Simulation summary

Q: What does DFT-r2SCAN give for monoclinic As1 Ga1 Mg1(001) surface [C2, #5] (slab thickness = 7.5 Å)?
A: The vacuum work function is 3.21 eV.

Q: What does r²SCAN-L give for Mg10NiRh7Bi2 [I4/mmm] (far pair) (remark: doubtful: it includes the strain energy of another functional's geometry)?
A: The defect pairing energy (negative when pairing is favourable) is 0.004 eV.

Q: What does DFT-PBEsol give for Zn<sub>In</sub> in monoclinic Hf5 In2 Nb1 [C2/m, #12] (1-in-8 replacement) (remark: doubtful: it relaxed to a cell whose proportions differ from the given one's by over 8%)?
A: The near-Fermi-level density of states (DOS, window half-width ≈ 0.4 eV) is 0.938 states/eV per atom.

Q: What does DFT-r2SCAN give for tetragonal Ga2 Hf1 Mg2 Rh2 Zr1 [P-4m2, #115]?
A: The V/N is 16.8 Å³/atom.

Q: What does DFT-PBEsol give for neutral Y<sub>Sn</sub> (8-fold site) in tetragonal La2 O2 Sn3 Y4 [I4/mmm, #139] (33-atom supercell, referenced to the pure elements)?
A: The formation enthalpy is 5.40 eV.

Q: What does HSE12 give for tetragonal Al2 Ga1 In1 P4(100) surface [I-42m, #121] (slab thickness = 8.4 Å)?
A: The VBM depth below vacuum is 5.93 eV.

Task: estimate the DFT-r2SCAN result for trigonal Ba1 Ca2 P2 [P-3m1, #164].
Answer: bulk modulus B<sub>0</sub> 42 GPa

Q: What does DFT-r2SCAN give for Co<sub>Bi</sub> (site 2 of 2) in rhombohedral BaBiO<sub>3</sub> (1-in-6 replacement)?
A: The cell length a is 6.052 angstrom, the lattice parameter c is 14.82 angstrom, the average distance from the impurity site to the 6 nearest atoms is 2.096 angstrom and the relative change in mean atomic volume is -5.447 %.

Q: What does PBEsol+DMFT give for neutral Va<sub>Ge</sub> in hexagonal Ge2 Ni3 Si1 Ti3 [P-62m, #189] (27 atoms per supercell)?
A: The largest paramagnetic-state d-shell local moment at long times is 0.193 μB and the max. instantaneous d moment is 1.641 μB.

Q: What does DFT-HSE06 give for the (10-10) surface of W5Mo3 [R32] (8.2 Å film)?
A: The computed VBM–CBM gap is 0.00 eV.

Task: estimate the DFT-PBEsol result for hexagonal As1 C2 Hf4 In1(11-20) surface [P-6m2, #187] (slab thickness = 5.0 Å).
Answer: vacuum work function 3.83 eV

Q: What does DFT-PBEsol give for cubic C1 Lu8 N1 O6 [Fm-3m, #225]?
A: The near-Fermi-level density of states (DOS, window half-width ≈ 0.4 eV) is 0.263 states/eV per atom, the Hill shear modulus is 114.3 GPa, the aggregate Young's modulus Y (VRH) is 279.0 GPa, the highest zone-center phonon frequency of the computed cell is 546.7 cm⁻¹, the ΔE<sub>mix</sub> vs. Pm-3m Lu<sub>4</sub>NO<sub>3</sub> and Pm-3m Lu<sub>4</sub>CO<sub>3</sub> is -3.441 meV per atom and the Hill-averaged Poisson ratio is 0.220.

Q: What does r²SCAN+SOC give for tetragonal Mg1 Zr1(101) surface [P4/nmm, #129] (slab thickness = 8.7 Å) (remark: doubtful: it includes the strain energy of another functional's geometry)?
A: The E<sub>surf</sub> is 1.37 J/m².

Task: estimate the DFT-HSE06 result for trigonal Hf3 N6 Ti1 Zr2 [P-3m1, #164].
Answer: near-Fermi-level density of states (DOS, window half-width ≈ 0.4 eV) 0.270 states/eV per atom

Task: estimate the HSEsol result for Al substituting for Pb in La2Pd2Pb [P4/mbm] (1 in 6).
Answer: near-Fermi-level density of states (DOS, window half-width ≈ 0.4 eV) 0.474 states/eV per atom

Q: What does DFT-r2SCAN give for orthorhombic Al1 Ba1 Ga4 Zn2 [Immm, #71]?
A: The average distance from Ga to its 2 nearest neighbors is 2.606 angstrom.

Q: What does DFT-HSE06 give for Ga substituting for Mg in orthorhombic MgGeN2 [Pna21] (1 in 8)?
A: The computed largest E<sub>g</sub> near the Fermi energy is 3.634 eV and the computed HOMO-LUMO gap is 0.000 eV.
Measurements on MgGeN2 (Pna21) find a band gap of 4.28 eV (film, optical transmittance).

Q: What does DFT-r2SCAN give for neutral Va<sub>Zn</sub> in tetragonal Ru1 Sn4 Zn1 [I4/mcm, #140] (24 atoms per supercell) (remark: doubtful)?
A: The near-Fermi-level density of states (DOS, window half-width ≈ 0.4 eV) is 0.231 states/eV per atom.

Q: What does M06-2X give for cubic Po1 Sr1 [Fm-3m, #225]?
A: The computed largest E<sub>g</sub> near the Fermi energy is 4.537 eV and the computed HOMO-LUMO gap is 4.537 eV.

Task: estimate the DD-r²SCANH result for P<sub>O</sub> (4-fold site) in orthorhombic O4 Sn1 Sr2 [Cmce, #64] (1-in-16 replacement) (remark: doubtful).
Answer: computed largest E<sub>g</sub> near the Fermi energy 2.499 eV
In the lab, undoped O4 Sn1 Sr2 (Cmce) shows an optical gap of 4.6 eV (roughly, at an unstated temperature, by optical absorption).

Q: What does DFT-r2SCAN give for O substituting for F (site 1 of 2) in NaCoF3 [Cmcm] (1 in 18) (remark: doubtful)?
A: The ΔE<sub>sub</sub> is 1.91 eV.

Task: estimate the DFT-HSE06 result for Li<sub>K</sub> in monoclinic K1 O8 V3 [P2<sub>1</sub>/m, #11] (1-in-4 replacement).
Answer: computed largest E<sub>g</sub> near the Fermi energy 3.517 eV and computed HOMO-LUMO gap 3.517 eV
In the lab, undoped K1 O8 V3 (P21/m) shows a band gap of 1.91 eV (powder, diffuse reflectance).

Q: What does DFT-r2SCAN give for the (100) surface of MgLaSn [P4/nmm] (13.8 Å film)?
A: The mean distance to the closest neighbouring atom is 3.059 angstrom, the film thickness t from the outermost nuclear positions is 12.08 angstrom and the shortest interatomic distance is 2.871 angstrom.

Q: What does HSE06+D3(BJ) give for neutral Te<sub>Ca</sub> (site 2 of 2) in monoclinic Ca3 S4 Sb2 Te2 [C2/m, #12] (33 atoms per supercell)?
A: The computed largest E<sub>g</sub> near the Fermi energy is 1.348 eV and the computed HOMO-LUMO gap is 1.348 eV.

Q: What does HSE12s give for the (010) surface of MgPd3P [P21/m] (5.9 Å film)?
A: The computed VBM–CBM gap is 0.00 eV.

Task: estimate the DFT-HSE06 result for In<sub>Li</sub> (site 1 of 3) in rhombohedral Li7 O6 Ta1 [R3, #146] (1-in-14 replacement) (remark: doubtful).
Answer: computed largest E<sub>g</sub> near the Fermi energy 2.953 eV

Q: What does DFT-r2SCAN give for rhombohedral Ba1 Hf1 S3(10-10) surface [R-3c, #167] (slab thickness = 4.1 Å)?
A: The VBM depth below vacuum is 6.44 eV.

Q: What does DFT-PBEsol give for orthorhombic Ga1 In2 P2 Sb1(010) surface [Imm2, #44] (slab thickness = 18.8 Å)?
A: The computed VBM–CBM gap is 0.60 eV.

Q: What does DFT-PBEsol give for Ru<sub>Ta</sub> in M-YTaO<sub>4</sub> [C2/c, #15] (1-in-4 replacement)?
A: The net spin magnetization integrated over the cell is 3 μB and the largest local magnetic moment (spin contribution) is 1.514 μB.

Task: estimate the DFT-r2SCAN result for HfZr3N4O2 [Amm2].
Answer: formation energy per atom -2.44 eV/atom

Task: estimate the rVV10 result for Pt<sub>Ir</sub> (site 2 of 2) in tetragonal Ir3 Ru1 [I4/mmm, #139] (1-in-24 replacement).
Answer: near-Fermi-level density of states (DOS, window half-width ≈ 0.4 eV) 0.922 states/eV per atom

Task: estimate the DFT-PBEsol result for VCr2Pt8 [Immm].
Answer: longitudinal wave speed c<sub>L</sub> in a polycrystal 4.489 km s⁻¹, transverse wave speed c<sub>T</sub> in a polycrystalline solid 2.368 km s⁻¹ and elastic Debye temperature θ<sub>D</sub> 320.2 K